## WMoTe4 (Cm), sheet, 2 layers
PBE+D3(BJ) results
remark: doubtful
electron affinity (EA): 3.7 eV

## rock-salt chromium(III) nitride (Fm-3m)
RPBE results
remark: not the ground state
net spin moment: 1.2 μB per atom

## Pd2Ni2AuIn5 (Pm)
PW91 results
remark: doubtful: it includes the strain energy of another functional's geometry
heat of formation: -0.3 eV/atom

## NiCdSb4 (P21/c)
PBE results
lattice constant a: 6.773 angstrom
cell length b: 6.639 angstrom
unit-cell edge length c: 6.632 angstrom
density ρ: 7.329 g cm⁻³
average nearest-neighbour interatomic distance: 2.630 angstrom
cell angle beta (conventional cell): 90.06 deg

## spinel cadmium selenochromite (Fd-3m)
LAK results
atomic volume: 24 Å³/atom
experiment: volume 22.12 Å³/atom (diffraction)

## SnSi4GeC4 (Cm)
PET-OMAD-S (machine-learned potential) results
bulk modulus B: 158 GPa

## SnBiSbTe4 (R3m), ultrathin sheet, 2 layers
r²SCAN+rVV10 results
remark: doubtful
ionization energy: 4.8 eV

## GaAlNP (P3m1)
PET-OMAD-S+D3(BJ) (machine-learned potential) results
heat of formation: -0.6 eV/atom

## Zr2GeSiO8 (P2/m)
rigid-ion Morse (force field) results
remark: doubtful: the cell and its end members may not have kept one structure
ΔH_mix relative to Ge3SiO8 (P2/m) and Zr3SiO8 (P2/m): 23.51 meV/atom

## MnP-type PtGe (Pnma)
PET-OMAD-S (machine-learned potential) results
atomic volume: 16 Å³/atom
experiment: volume 16.08 Å³/atom (diffraction)

## SnGeSiN4 (Pm), C_N (site 8 of 8), 12.5% C
PBEsol results
lattice constant a: 8.063 angstrom
cell length b: 3.166 angstrom
unit-cell edge length c: 8.195 angstrom
mean dopant–neighbour distance over the 3 closest atoms: 1.907 angstrom
ΔV_atom/V_atom: 2.743 %

## Si3C (R-3m)
GFN1-xTB (tight binding) results
density of states within about 0.4 eV of the Fermi energy: 0.133 states/eV per atom

## Zn2SnGeO6 (R3), neutral O_i, 40-atom cell
PBE results
maximum atomic displacement in the host lattice: 0.642 angstrom

## Ge2SeTe (Pmc21)
LDA results
remark: doubtful: it includes the strain energy of another functional's geometry
heat of formation: -0.1 eV/atom

## ZrVSe4 (Pc), neutral Va_Se (site 4 of 4), 24-atom cell
PBEsol results
density of states within about 0.4 eV of the Fermi energy: 0.387 states/eV per atom
spin polarization ratio near the Fermi energy: 83.09 %
net spin magnetic moment per cell: 6 Bohr magnetons
maximum local spin moment: 1.497 Bohr magnetons

## Ga2SeS (P63mc)
HSE06@PBE results
calculated E_g: 2.0 eV